Computed values

Hf3C2N (space group Immm) by PBEsol => average volume per atom 12 Å^3/atom
NaLiC2 (space group Imm2) by r²SCAN => average volume per atom 15 Å^3/atom
Ruddlesden-Popper Ba2SnO4 (space group I4/mmm) by PBE => average volume per atom 17 Å^3/atom; vs measured: volume = 16.17 Å³/atom (diffraction)
NiPd3GeSi3 (space group Pm) by PET-OMat-S (machine-learned potential) => average volume per atom 15 Å^3/atom
Y3InN4 (space group R-3m) by PBE => average volume per atom 14 Å^3/atom
rubidium tetrafluoroborate (RbBF4) (space group Cmcm) by r²SCAN => average volume per atom 18 Å^3/atom; vs measured: RbBF4 (Pnma): volume = 15.61 Å³/atom (diffraction)
beta-Sn (space group I41/amd) by PBEsol => average volume per atom 27 Å^3/atom; vs measured: volume = 27.06 Å³/atom (298 K, diffraction)
Sc2GeSiO7 (space group Cm) by PBEsol => average volume per atom 12 Å^3/atom